First-principles data

compound & symmetry & case & method & remark & result & measured \\
\hline
CsTiI$_3$ & P6$_3$/mmc, hexagonal & +1% biaxial strain parallel to (10$\bar{1}$0) & MS-PBEl & - & density of states within about 0.2 eV of the Fermi level 0.812 states/eV per atom; spin polarisation near the Fermi level 100 %; largest spin moment on one atom 1.558 μB & - \\
ScPS$_4$ & P$\bar{1}$, triclinic & -2.25% (001) biaxial strain, out-of-plane dimension fixed & MN15 & - & calculated band gap 4.48 eV & - \\
ordered InAs$_{0.75}$Sb$_{0.25}$ & R3m, rhombohedral & - & MS-B86bl & doubtful: it includes the strain energy of another functional's geometry & formation energy -0.19 eV/atom & - \\
TiRuAl2 & F-43m & +2.25% biaxial strain in the (111) plane, other dimensions held & QSGW & - & calculated band gap 0.58 eV & - \\
TiCo$_4$Pt & F$\bar{4}$3m, cubic & - & r2SCAN+rVV10 & doubtful & density of states within about 0.2 eV of the Fermi level 1.101 states/eV per atom; spin polarisation near the Fermi level -56.70 %; shear modulus (Hill average) 83.76 GPa; Young's modulus (Hill average) 222.5 GPa; elastic constant C11 320.6 GPa; elastic constant C12 163.3 GPa & - \\
MgCd3S3Se & Pmmm & +0.75% biaxial strain in the (100) plane & DFT (r2SCAN) & - & energy relative to the unstrained cell 0.824 meV/atom; mean in-plane stress, positive in tension 1.063 GPa & - \\
Pb$_2$SnO$_4$ & I4/mmm, tetragonal & external pressure of 3 GPa & mBJ & - & electron effective mass 0.48 m_e & - \\
ZrMoSnS6 & Cm & - & PET-MAD-S 1.6 (machine-learned potential) & doubtful: it includes the strain energy of another functional's geometry & formation energy -0.94 eV/atom & - \\
hexagonal close-packed Al & - & -0.8% uniaxial deformation along [0001] & OFR2 & - & density of states within about 0.2 eV of the Fermi level 0.414 states/eV per atom; mean Fermi velocity 14.34 10⁵ m/s & - \\
La$_2$NiP & Pnma, orthorhombic & - & DFT (r2SCAN) & - & elastic Debye temperature 256.3 K & - \\
BaTl2Se2O8 & R-3m & +3.6% shear strain between [0001] and [11-20] & hybrid DFT (HSE06) & - & mean distance to the nearest neighbour 1.902 Å; shortest distance from O to its first shell of neighbours 1.639 Å; longest distance from O to its first shell of neighbours 1.643 Å & - \\
cubic BaFeO$_3$ & - & +2.4% uniaxial deformation along [111] & DFT (r2SCAN) & - & magnetic moment 0.80 μB/atom & unstrained BaFeO3 (cubic perovskite, Pm-3m): saturation moment per atom 0.7 μB (powder, in a saturating field, magnetisation) \\